1. manganese dihydrogen diphosphate [C2/c, #15]: r2SCAN+U E_form -2.12 eV/atom
2. Ti6ON2 [P42/mnm]: r2SCAN+rVV10 average volume per atom 12.2 Å³ per atom
3. EuZnGe(10-12) surface [P6_3/mmc, #194]: r²SCAN adsorption energy of intact NH3 (r²SCAN) -0.84 eV
4. Tb2PbO [P4/nmm, #129]: vdW-DF-cx E_form -1.91 eV/atom
5. CaCu5-type lanthanum pentanickel(11-20) surface: r²SCAN electron work function 3.74 eV [experiment: LaNi5 (phase not stated): work function 3.47 eV (1200 to 1450 K, thermionic, at maximum emission current, thermionic emission)]
6. Pd3Au5(110) surface [Cmmm, #65]: RPBE surface energy 0.88 J/m2
7. Aurivillius-phase calcium bismuth tantalate(100) surface [Cmc2_1, #36]: band alignment in G0W0 (on r2SCAN's bands) quasiparticle ionisation energy (IE) from G_0W_0 8.71 eV, G0W0 electron affinity 4.03 eV, VBO for holes coming from CdTe (G₀W₀, most stable face) 2.42 eV, lower of the electron and hole barriers from CdTe (G0W0) 0.46 eV, G₀W₀ CBO vs. CdTe at the lowest-energy facet 0.46 eV
8. orthorhombic perovskite SrRhO3: r²SCAN calculated density 6.53 g cm⁻³, energy relative to competing phases 19 meV/atom, energy of cohesion 4.99 eV/atom, density of states at the Fermi level 0.41 per eV per atom
9. D022 NbPd3 [I4/mmm], (111) surface: r²SCAN surface energy 2.14 J/m2
10. CaMgGeO4 olivine(100) surface: r²SCAN depth of the conduction band minimum below the vacuum level in semilocal DFT -0.26 eV, VBM depth below vacuum (semi-local functional) 4.18 eV
11. barium polonide(100) surface [Fm-3m, #225]: DD-RSH-CAM, as a correction to r2SCAN E_vac − E_CBM (DD-RSH-CAM) 2.37 eV, IP (DD-RSH-CAM, most stable surface) 4.81 eV
12. ThCoC2(111) surface [Amm2, #38], nonmagnetic calculation: r²SCAN surface energy 1.55 J/m2
13. Rb2NaFeF6 [Fm-3m]: r2SCAN+U average volume per atom 15.1 Å³ per atom [experiment: volume 15.15 Å³/atom (293 K, diffraction)]
14. HoTaN2 [Pnma, #62]: r²SCAN G 158 GPa, modulus of elasticity in tension 389 GPa
15. Rb3InO3 [P2_1/c, #14]: r²SCAN B_0 36 GPa
16. Mn2Al(103) surface [I4/mmm, #139], slab: large: r²SCAN E_ads(F) from r2SCAN -1.425 eV
17. Li2AgF4 [P2_1/c, #14]: HSE theoretical minimum direct band gap 3.41 eV, theoretical E_g (with SOC) 2.87 eV
18. Er2SnTe [I41/amd], (101) surface: r2SCAN+rVV10 electron work function 3.66 eV
19. C49 hafnium disilicide [Cmcm, #63], S interstitial (S_{i}): r²SCAN Δμ_tot of the cell upon incorporation of a single S atom 0.00 μ_B
20. La2ZrN3 [Immm, #71]: r²SCAN G 84 GPa, modulus of elasticity in tension 211 GPa
21. Hf2InGa2 [P4/mbm], (201) surface: r²SCAN surface energy 1.31 J/m2
22. NaTiO(AsO4) [P2_1/c, #14], (100) facet: r2SCAN+rVV10 surface energy 0.77 J/m2
23. iron trigallide [P4_2/mnm, #136]: r²SCAN net magnetization 0.00 Bohr magnetons per atom
24. antiperovskite Ca3SnO [Pm-3m, #221]: r2SCAN+rVV10 net magnetization 0.00 Bohr magnetons per atom